According to HSE06 hybrid DFT, CsLiMgI4 [I222] has a calculated least direct gap of 5.03 eV.

At the r2SCAN meta-GGA level, Y4Mg3Pt2 [P2/m] shows a formation energy of -0.67 eV/atom.

According to r2SCANh, Sr2(SeO3)(SeO4) [P-1] has a volume of 15.4 Å³/atom.

At the r2SCAN meta-GGA level, Fe7As [I4/mmm] shows a net magnetic moment of 2.35 μB/atom.

According to vdW-DF-cx, NbSeCl [P-3m1] has a net magnetic moment of 0.00 μB/atom.

At the DFT (PBE) level, K3FeS4 [Fmm2] shows a largest atomic moment of 2.07 μB, a magnetisation of 0.00 T and a lead of parallel spins over the best other order of -28.8 meV per magnetic atom.

According to r2SCAN+U, CaMn3Al4O12 [Im-3] has a density of 4.55 g/cm³, an energy above competing phases of 56 meV/atom and a states at Fermi level of 0.26 per eV per atom.

According to r2SCAN meta-GGA, ScMn2Ni4Si2 [I4/mmm] has a largest atomic moment of 3.65 μB, a magnetisation of 0.00 T, a size of the spin polarisation at Fermi level of 0.0 % and a lead of parallel spins over the best other order of -72 meV per magnetic atom.

At the r2SCAN meta-GGA level, RbYHgTe3 [Cmcm] shows a volume of 36.2 Å³/atom.

According to r2SCAN meta-GGA, NaCu2Mo2Cl9 [P-6] has a density of 3.31 g/cm³, an energy above competing phases of 26 meV/atom and a cohesive energy of 3.41 eV/atom.

According to DFT (PBE), Sc4Sb2O [I4/mmm] has a net magnetic moment of 0.00 μB/atom.

According to r2SCAN meta-GGA, Si2As2Te [Cmc2_1] has a density of 4.35 g/cm³ and a cohesive energy of 3.51 eV/atom.

At the HSE06 hybrid DFT level, TlF3 [Pm-3m] shows a calculated least direct gap of 4.13 eV.

According to r2SCAN meta-GGA, BaSn2P2 [R-3m] has a formation energy of -0.59 eV/atom.

At the r2SCAN+U level, CoZrF6 [P-1] shows a net magnetic moment of 0.00 μB/atom.

According to the RPA on the volume (on PBEsol's orbitals), Li2O2 [P2_1/c] has a volume by the RPA of 8.76 Å³ per atom. Experimentally, Li2O2 (P63/mmc) has a volume of 8.37 Å³/atom (diffraction).